Calculated properties

## wurtzite InP, -1.6% biaxial strain in the (11-20) plane
r2SCAN results
atomic volume: 25.2 Å^3/atom
measured: unstrained InP (F-43m): volume = 25.03 Å³/atom (diffraction)

## SrCaTe₂ [P4/mmm]
PBEsol results
atomic volume: 33.7 Å^3/atom

## Nb₂GaC MAX phase [P6₃/mmc], +2.4% biaxial strain in the (10-10) plane
PBEsol results
atomic volume: 14.6 Å^3/atom

## In₄P₂AsSb [I-4]
PET-OMat-S (machine-learned potential) results
atomic volume: 29.5 Å^3/atom